cubic BiInAg4 [F-43m, No. 216]; PET-OMAD-S (machine-learned potential); volume per atom 20 Å³/atom
NbSeSH [R3m], 2 + 2 superlattice; SevenNet-0+D3(BJ) (machine-learned potential); volume per atom 17 Å³/atom
tetragonal Ca6SiGeO2 [P4/mmm, No. 123], SL with (m, n) = (1, 1); SevenNet-0+D3(BJ) (machine-learned potential); volume per atom 20 Å³/atom
cubic Co2MnGe [Fm-3m, No. 225]; PET-OMat-S (machine-learned potential); volume per atom 12 Å³/atom
Sc4Zn2SeS [Amm2], 1 + 1 superlattice; PET-MAD-S 1.6 (machine-learned potential); volume per atom 19 Å³/atom
monoclinic AlAg [P21/m, No. 11]; GGA-PBEsol; volume per atom 17 Å³/atom [experiment: AlAg (R-3m): volume = 17.18 Å³/atom (diffraction)]
tetragonal CuFeNb4 [P4/mbm, No. 127], SL with (m, n) = (2, 2); SevenNet-l3i5 (machine-learned potential); volume per atom 16 Å³/atom
WIrCo2 [Amm2]; GGA-PBEsol; volume per atom 12 Å³/atom
monoclinic Ir2FeCr [P2/m, No. 10], SL with (m, n) = (2, 2); SevenNet-0 (machine-learned potential); volume per atom 13 Å³/atom
rhombohedral Al2Ni2Ti [R3m, No. 160]; EAM (force field); volume per atom 15 Å³/atom
rhombohedral Sn2Mo3V3 [R-3, No. 148], SL with (m, n) = (2, 2); PET-MAD-S 1.6 (machine-learned potential); volume per atom 16 Å³/atom
rhombohedral Ga2Ag3Cu3Ca4 [R-3m, No. 166], SL with (m, n) = (1, 1); r²SCAN; volume per atom 20 Å³/atom
3R-AlCuO2; HSE; volume per atom 10 Å³/atom [experiment: volume = 10.04 Å³/atom (diffraction)]
tetragonal CuPdPtCo2Si [P-4m2, No. 115], SL with (m, n) = (2, 2); GGA-PBEsol; volume per atom 14 Å³/atom
tetragonal Cd2K2TlRbO4 [P4mm, No. 99], SL with (m, n) = (2, 2); GGA-PBEsol; volume per atom 22 Å³/atom
Zn2SeS [P-4m2], 2 + 2 superlattice; Stillinger-Weber (force field); volume per atom 21 Å³/atom
AgAuCu2Co2Sn2 [Pmmm], 2 + 2 superlattice; SevenNet-0 (machine-learned potential) (remark: doubtful: it relaxed to a cell whose proportions differ from the given one's by over 8%); volume per atom 16 Å³/atom
monoclinic Al2PtPdLaAg [P2/m, No. 10], SL with (m, n) = (1, 1); N12; volume per atom 19 Å³/atom
Co2Cu [I4/mmm]; GGA-PBEsol; volume per atom 11 Å³/atom
Ta4CoNi [Cmme], 1 + 1 superlattice; LAK; volume per atom 16 Å³/atom
tetragonal Bi2NbTaTi2 [P4mm, No. 99], SL with (m, n) = (1, 1); HSE; volume per atom 19 Å³/atom
orthorhombic VGd2AsO8 [Pmma, No. 51], SL with (m, n) = (2, 2); PET-OMat-S (machine-learned potential); volume per atom 14 Å³/atom
orthorhombic Ti3S [Cmcm, No. 63]; GGA-PBEsol; volume per atom 15 Å³/atom
monoclinic CoVSiGe [P21/m, No. 11], SL with (m, n) = (2, 2); GAM; volume per atom 12 Å³/atom